compound; symmetry; system; functional; remark; result; measured
SnSi2O6; C2; -1% uniaxial strain along [100]; MACE-MPA-0 (machine-learned potential); -; "strain energy per atom 0.227 meV per atom; σ (uniaxial, tension positive) -0.488 GPa"; -
HfZrSe6; -; free-standing 2D crystal, +2% in-plane biaxial strain; r2SCAN; doubtful; IP 5.65 eV; -
WMo; Cmme, orthorhombic; (001) in-plane biaxial strain of -0.75%; EAM (force field); -; V/N 15.6 Å³/atom; -
BaPbTi2O6; Pmm2; -1.5% biaxial strain in the (100) plane; PBE; -; "cell length a 3.941 Å; b 7.668 Å; c-axis lattice parameter 4.538 Å; crystallographic density Dx 6.494 g cm⁻³; nearest-neighbor distance averaged over all atoms 2.022 Å; shortest bond length from Ti to its first coordination sphere 1.762 Å"; -
CaBGeN; P4/nmm, tetragonal; -; PET-OMAD-S (machine-learned potential); -; formation energy per atom -0.56 eV per atom; -
LaAlO3; Imma, orthorhombic; -; PBE; doubtful: the cell is unstable against strain in DFT; "Voigt–Reuss–Hill shear modulus 106.7 GPa; VRH-averaged elastic modulus E 267.4 GPa; Poisson's ratio (Hill) 0.253; polycrystalline longitudinal sound velocity 7.118 km/s; isotropic aggregate VS 4.091 km/s; Debye temperature from elastic constants 605.7 K"; -
Rb3BrI2; P-3m1; -; PBE; -; compression modulus 10 GPa; -
W2IrNi; Pmmm, orthorhombic; -; PBEsol; -; "DOS within ~0.2 eV of EF 0.702 states/eV per atom; Fermi-surface average of vF 3.956 10⁵ m/s"; -
In3GaTe2Se2; P3m1, trigonal; -; SevenNet-l3i5+D3(BJ) (machine-learned potential); -; formation energy per atom -0.35 eV per atom; -
La2ZnMoO6; R-3, rhombohedral; -; PBE; -; formation energy per atom -2.54 eV per atom; -
MnFe2Ni9; P4/mmm; +3% biaxial strain in the (110) plane; r2SCAN; -; net magnetization 1.35 μB per atom; -
HfZrMoN3; P3m1, trigonal; (0001) in-plane biaxial strain of +1.2%; MACE-MPA-0 (machine-learned potential); -; "strain energy per atom 4.627 meV per atom; mean in-plane stress (negative in compression) 5.404 GPa"; -
Ba2ZrRuO6; Fm-3m, cubic; -; SevenNet-l3i5 (machine-learned potential); -; "polycrystalline longitudinal sound velocity 6.305 km/s; isotropic aggregate VS 3.451 km/s; Debye temperature from elastic constants 471.8 K"; -
Ta2Nb3P5; R-3m; -; AM05; -; DOS within ~0.2 eV of EF 0.683 states/eV per atom; -
LiMnAs; P4/nmm, tetragonal; (001) in-plane biaxial strain of -0.5%; rSCAN; -; net magnetization 0.00 μB per atom; -
marcasite RuP2; -; at 4 GPa; PBE; -; computed lowest direct bandgap 0.982 eV; -
β-Sn3N4; -; -; mBJ; doubtful; harmonic mean of the directional hole effective masses 2.720 m0; -
Ti2W2AlC3; P3m1, trigonal; +2% [0001] uniaxial strain, lateral dimensions fixed; r2SCAN; -; "DOS within ~0.4 eV of EF 0.287 states/eV per atom; strain energy per atom 5.281 meV per atom; σ (uniaxial, tension positive) 7.176 GPa"; -
1T'-TaTe2; C2/m, monoclinic; (001) in-plane biaxial strain of +0.8%; LDA; -; DOS within ~0.2 eV of EF 0.384 states/eV per atom; -
Na2S3; Cmc21; -; r2SCAN; -; CBM effective mass 0.52 m0; -
RuCuAl2; Cmmm, orthorhombic; (100) in-plane biaxial strain of -0.5%; PBEsol; -; "DOS within ~0.4 eV of EF 0.309 states/eV per atom; strain energy per atom 0.476 meV per atom; mean in-plane stress (negative in compression) -1.058 GPa"; -
Cs2TiGe3O9; P63/m, hexagonal; (0001) in-plane biaxial strain of +0.75%; PBE; -; V/N 16.5 Å³/atom; unstrained Cs2TiGe3O9 (P63/m): volume 15.46 Å³/atom (diffraction)
Cd4Hg3SeTe6; R3m, rhombohedral; -; PET-MAD-S 1.6 (machine-learned potential); -; elastic constant C44 9.61 GPa; -
TaNbCN; Pmm2; -; PET-OMat-S (machine-learned potential); -; V/N 11.3 Å³/atom; -